When monoclinic MgIn2GeN4 (Pm, #6) is calculated with SevenNet-0 (machine-learned potential), the lowest optical phonon at the zone centre (negative if imaginary) is 84.11 cm⁻¹. When monoclinic Pd2Cl5F3 (Cm, #8) (biaxial ε∥ = -3.6%, (001) plane) is calculated with WC, the volume is 18.1 Å³/atom. We ran SevenNet-0 (machine-learned potential) on orthorhombic Ba2SrF6 (Immm, #71) and found that its volume is 19.4 Å³/atom. When tetragonal Sc2S (I4/mmm, #139) is calculated with DFT-r2SCAN (remark: without LO-TO splitting), the top optical phonon is 297 cm-1. We ran DFT-r2SCAN on trigonal In2B4P3Sb3 (P3m1, #156) and found that its lowest optical phonon at the zone centre (negative if imaginary) is 40.59 cm⁻¹. We ran DFT-HSE06 on tetragonal PbAgO2 (P4/mmm, #123) and found that its lowest optical phonon at the zone centre (negative if imaginary) is -134.7 cm⁻¹. We ran DFT-PBEsol on In4Al2P3Sb3 (P3m1) (+1.6% uniaxial strain along [11-20], other dimensions held) and found that its lowest optical phonon at the zone centre (negative if imaginary) is 26.60 cm⁻¹. We ran DFT-r2SCAN on KRhSSe (R3m) and found that its hole mass (harmonic mean over directions) is 1.400 m_e. We ran HLE17 on triclinic Ag2HgSnS2TeSe (P1, #1) (remark: doubtful) and found that its hole mass (harmonic mean over directions) is 0.262 m_e. When orthorhombic SrAl2O4 (Pnma, #62) (at p = 2.5 GPa) is calculated with DFT-PBEsol, the computed band gap is 4.52 eV. When SrAl2O4 (P21) at ambient pressure is measured, the band gap is 6.5 eV. We ran SevenNet-l3i5+D3(BJ) (machine-learned potential) on cyclohexasulfur (S) (at p = 0.5 GPa) (remark: doubtful: it relaxed to a cell whose proportions differ from the given one's by over 8%) and found that its lowest optical phonon at the zone centre (negative if imaginary) is 62.49 cm⁻¹. We ran DFT-HSE06 on monoclinic Hg4Se2STe (Pm, #6) and found that its volume is 30.0 Å³/atom. When hexagonal FeCo4Mn (P6/mmm, #191) ([0001] axis strained uniaxially by -2.4%) is calculated with PBEsol+DMFT, the largest lasting moment of a d shell in the paramagnet is 1.350 μB, the largest instantaneous moment of a d shell is 2.509 μB and the mass enhancement of the quasiparticles is 2.008. When rhombohedral Pd3Se2 (R32, #155) is calculated with HSEsol, the computed band gap is 0.00 eV. When orthorhombic Pb2ZnO3 (Immm, #71) is calculated with DFT-r2SCAN, the volume is 15.5 Å³/atom. We ran DFT-HSE06 on tetragonal Ti2WSi2 (P4/mbm, #127) and found that its lowest optical phonon at the zone centre (negative if imaginary) is 95.28 cm⁻¹.